formula	symmetry	system	method	remark	calculated direct band gap [eV]	experiment
IrNbS	Pmn2$_{1}$	-	DFT-PBE	doubtful	0.770	-
TiSiO4	C2	+1.5% biaxial strain in the (001) plane	DFT (LDA)	-	3.615	-
Ga$_{2}$AlP$_{3}$	P3m1	+1% (11$\bar{2}$0) biaxial strain	PBE0@PBE	-	3.152	-
Cu$_{4}$SnP$_{10}$	R3m	-	HSEsol	-	1.415	-
SrPbSn2O6	Amm2	+3% uniaxial strain along [010]	DFT-PBE	-	1.935	-
1T-SnSe2	P-3m1	-	LDA (VWN)	-	0.619	smallest direct gap = 1.62 eV (CdI2 type, single crystal, 300 K, forbidden direct transitions, optical absorption edge)
LiAlHf2O6	Pmm2	-	PBE0@PBE	-	5.091	-
YScInN$_{3}$	P3m1	-	GW (G0W0 from LDA)	-	3.055	-
Cs2AuCuO2	C2/m	-	GW (G0W0 from PBE)	-	1.875	-
LiCaN	Pnma	-2% (001) biaxial strain	HSE06@PBE	-	2.587	-
MgSiN$_{2}$	R3m	+3% (0001) biaxial strain	HSE06@PBE	-	2.461	MgSiN2 (Pna21): smallest direct gap = 6.35 eV (film, optical transmittance)
wurtzite BN	-	-3% (0001) biaxial strain	GW (G0W0 from PBE)	-	9.970	BN (hexagonal (layered), P63/mmc): smallest direct gap = 6.42 eV (film, 300 K, photocurrent excitation spectroscopy)
In4Te2SeS	-	sheet, +0.75% uniaxial strain along a shortest lattice vector	r²SCAN+rVV10	-	1.333	-
wurtzite MgTe	-	2 GPa	GW (G0W0 from PBE)	-	3.974	MgTe (β, wurtzite, P63mc) at ambient pressure: band gap = 3.49 eV (direct)
Na2AgScF6	Fm-3m	-	DFT-PBE	-	2.231	-
zinc-blende GaN	F-43m	-	RPBE	-	1.818	band gap = 3.3 eV (cubic)
YAlO3	R32	-3% uniaxial strain along [0001]	GW (G0W0 from PBE)	-	5.885	-
ordered Zr$_{0.5}$Hf$_{0.5}$O$_{2}$	P$\bar{4}$m2	-	DFT-PBE	-	4.385	-
γ-Ge$_{3}$N$_{4}$	-	-	PBE0@PBE	-	3.856	-
Pb$_{2}$ZrTiO$_{6}$	Pmm2	-	HSEsol	-	3.566	-
H$_{2}$HfMoO$_{6}$	R$\bar{3}$	-	HSE06@PBE	-	3.626	-
BaO$_{2}$	Cmmm	-	GW (G0W0 from PBEsol)	-	3.881	-
ordered AlP$_{0.5}$As$_{0.5}$	R3m	+4.5% (0001) biaxial strain	DFT (LDA)	-	1.325	-
ordered In$_{0.5}$Al$_{0.5}$N	P3m1	+1.5% (0001) biaxial strain	PBE0	-	2.629	In0.5Al0.5N (alloy, wurtzite, P63mc): optical gap = 2.56 eV (film, sputtered on sapphire, degenerate n-type 10^20-10^21 cm-3, Burstein-Moss shifted)
InAlAsSb	Pmm2	using the InGaAsSb cell parameters	RPBE	doubtful: the gap is so narrow that the bands may be crossed or inverted	0.131	-
BaSrHfZrO6	F-43m	+2% biaxial strain in the (001) plane	DFT (LDA)	-	3.088	-
WMoO6	-	sheet, +2.4% uniaxial strain along a shortest lattice vector	DFT (r2SCAN)	-	2.300	-
Li$_{2}$TaPO$_{6}$	P4/m	8 GPa	HSE06@PBE	-	4.842	-
ordered In$_{0.5}$Ga$_{1.5}$O$_{3}$	R3	+2% (0001) biaxial strain	HSE06@PBE	-	3.871	In0.5Ga1.5O3 (alloy, monoclinic beta-Ga2O3 type (dominant), C2/m): band gap = 4.55 eV (film)
ordered Sc$_{0.5}$In$_{0.5}$N	R$\bar{3}$m	-	revPBE	-	2.369	-
LaYAl$_{2}$O$_{6}$	P4/mmm	-	HSE06@PBE	-	5.356	-
AlB$_{3}$N$_{4}$	C2/m	-	r²SCAN+rVV10	-	3.227	-